Crystal & Symmetry & System & Method & Calculated smallest direct gap [eV] & expt. \\
\hline
ScAgBr4 & P2/m & - & hybrid DFT (HSE06) & 2.617 & - \\
Sb2Te3 & - & sheet, +1.6% uniaxial strain along a shortest lattice vector, other dimensions held & HSE06@PBE & 1.136 & - \\
Hf₈O₁₃ & R-3 & - & DFT-PBEsol & 0.973 & - \\
Al₃GaN₄ & P3m1 & - & DFT-PBE & 3.460 & Al0.75Ga0.25N (alloy, wurtzite, P63mc): band gap = 5.25 eV (film, 300 K, deep-UV photoluminescence) \\
hafnium germanate & I4₁/a & - & HSE06@PBE & 6.272 & - \\
B₂NP & P3m1 & - & PBE0 & 2.539 & - \\
YBiAl₂O₆ & I-42m & - & DFT (LDA) & 2.566 & - \\
zinc-blende aluminum phosphide & F-43m & - & GW (G0W0@PBE) & 4.391 & smallest direct gap = 3.62 eV (zincblende, 298 K) \\
ScIn2GaO6 & R3 & +2% uniaxial strain along [1-100] & GW (G0W0@PBE) & 3.949 & - \\
defect chalcopyrite CdGa2Te4 & I-4 & -1.5% uniaxial strain along [001] & DFT-PBEsol & 1.155 & - \\
AlB2N3 & Fmm2 & - & r2SCAN+rVV10 & 2.719 & - \\
GeSi₂N₄ & R3m & - & HSE06@PBE & 3.950 & - \\